DFT results

r²SCAN gives LiNi2Al4 [P4/mmm] a lowest principal value of ρ_e-ph at 300 K from the r2SCAN functional of 5.78 μΩ cm, a resistivity anisotropy ρ_max/ρ_min (r2SCAN) of 1.12, a ρ_ph(77 K) from Ziman's resistivity formula of 0.59 μΩ cm, a r2SCAN phonon-limited TCR at 300 K of 0.40 % per K, a Drude momentum relaxation time at T = 300 K calculated with r²SCAN of 15.4 fs and a r2SCAN plasma frequency of 7.29 eV.
r²SCAN gives LuCu2Si2 [I4/mmm] a lowest principal value of ρ_e-ph at 300 K from the r2SCAN functional of 9.48 μΩ cm, a resistivity anisotropy ρ_max/ρ_min (r2SCAN) of 1.18, a r2SCAN electron-phonon resistivity at 77 K in the Ziman approximation of 1.40 μΩ cm, a r2SCAN phonon-limited TCR at 300 K of 0.384 % per K, a Drude momentum relaxation time at T = 300 K calculated with r²SCAN of 20.8 fs and a r2SCAN plasma frequency of 4.85 eV.
r²SCAN predicts that LiNbB4 [P6/mmm] has a lowest principal value of ρ_e-ph at 300 K from the r2SCAN functional of 7.52 μΩ cm, a resistivity anisotropy ρ_max/ρ_min (r2SCAN) of 3.11, a r2SCAN electron-phonon resistivity at 77 K in the Ziman approximation of 0.37 μΩ cm, a temperature coefficient of resistivity (TCR) due to electron-phonon scattering at 300 K of 0.56 % per K, a Drude momentum relaxation time at T = 300 K calculated with r²SCAN of 39.6 fs and a r2SCAN plasma frequency of 3.57 eV.
r²SCAN gives YCuSi [P6_3/mmc] a lowest principal value of ρ_e-ph at 300 K from the r2SCAN functional of 36.49 μΩ cm, a resistivity anisotropy ρ_max/ρ_min (r2SCAN) of 2.53, a r2SCAN electron-phonon resistivity at 77 K in the Ziman approximation of 6.21 μΩ cm, a r2SCAN phonon-limited TCR at 300 K of 0.37 % per K, a Drude momentum relaxation time at T = 300 K calculated with r²SCAN of 13.3 fs and a r2SCAN plasma frequency of 2.84 eV.
r²SCAN predicts that YPd3H [P6_3/mmc] has a lowest principal value of ρ_e-ph at 300 K from the r2SCAN functional of 4.35 μΩ cm, a resistivity anisotropy ρ_max/ρ_min (r2SCAN) of 4.71, a r2SCAN electron-phonon resistivity at 77 K in the Ziman approximation of 1.58 μΩ cm, a r2SCAN phonon-limited TCR at 300 K of 0.372 % per K, a Drude momentum relaxation time at T = 300 K calculated with r²SCAN of 36.5 fs and a r2SCAN plasma frequency of 3.82 eV.
r²SCAN gives Zr5Sn3S [P6_3/mcm] a lowest principal value of ρ_e-ph at 300 K from the r2SCAN functional of 27.41 μΩ cm, a resistivity anisotropy ρ_max/ρ_min (r2SCAN) of 2.77, a r2SCAN electron-phonon resistivity at 77 K in the Ziman approximation of 7.30 μΩ cm, a r2SCAN phonon-limited TCR at 300 K of 0.364 % per K, a Drude momentum relaxation time at T = 300 K calculated with r²SCAN of 16.1 fs and a r2SCAN plasma frequency of 2.53 eV.
r²SCAN gives rocksalt thorium monoarsenide a lowest principal value of ρ_e-ph at 300 K from the r2SCAN functional of 17.45 μΩ cm.
r²SCAN gives LiHo2Ni2B6 [Cmmm] a lowest principal value of ρ_e-ph at 300 K from the r2SCAN functional of 21.57 μΩ cm, a resistivity anisotropy ρ_max/ρ_min (r2SCAN) of 1.73, a r2SCAN electron-phonon resistivity at 77 K in the Ziman approximation of 2.37 μΩ cm, a temperature coefficient of resistivity (TCR) due to electron-phonon scattering at 300 K of 0.472 % per K, a Drude momentum relaxation time at T = 300 K calculated with r²SCAN of 17.0 fs and a r2SCAN plasma frequency of 3.24 eV.
r²SCAN gives Sc2RhIr [Fm-3m] a lowest principal value of ρ_e-ph at 300 K from the r2SCAN functional of 4.48 μΩ cm, a resistivity anisotropy ρ_max/ρ_min (r2SCAN) of 1, a r2SCAN electron-phonon resistivity at 77 K in the Ziman approximation of 0.62 μΩ cm, a r2SCAN phonon-limited TCR at 300 K of 0.38 % per K, a τ_Drude(300 K) of 76.5 fs and a r2SCAN plasma frequency of 3.78 eV.
r²SCAN gives NaLi3O [R3m] a lowest principal value of ρ_e-ph at 300 K from the r2SCAN functional of 8.10 μΩ cm, a resistivity anisotropy ρ_max/ρ_min (r2SCAN) of 43.53, a ρ_ph(77 K) from Ziman's resistivity formula of 1.45 μΩ cm, a r2SCAN phonon-limited TCR at 300 K of 0.41 % per K, a Drude momentum relaxation time at T = 300 K calculated with r²SCAN of 23.4 fs and a r2SCAN plasma frequency of 4.17 eV.
r²SCAN predicts that palladium cobaltate delafossite has a lowest principal value of ρ_e-ph at 300 K from the r2SCAN functional of 3.47 μΩ cm, a resistivity anisotropy ρ_max/ρ_min (r2SCAN) of 274.82, a ρ_ph(77 K) from Ziman's resistivity formula of 0.74 μΩ cm, a r2SCAN phonon-limited TCR at 300 K of 0.38 % per K, a Drude momentum relaxation time at T = 300 K calculated with r²SCAN of 66.1 fs and a r2SCAN plasma frequency of 3.77 eV. Experiment gives it a plasma energy of 4.09 eV (single crystal, in the basal plane, Drude fit to the optical conductivity).
r²SCAN predicts that HfAl6 [Cmmm] has a lowest principal value of ρ_e-ph at 300 K from the r2SCAN functional of 8.79 μΩ cm, a resistivity anisotropy ρ_max/ρ_min (r2SCAN) of 1.7, a ρ_ph(77 K) from Ziman's resistivity formula of 1.04 μΩ cm, a r2SCAN phonon-limited TCR at 300 K of 0.397 % per K, a Drude momentum relaxation time at T = 300 K calculated with r²SCAN of 13.2 fs and a r2SCAN plasma frequency of 6.01 eV.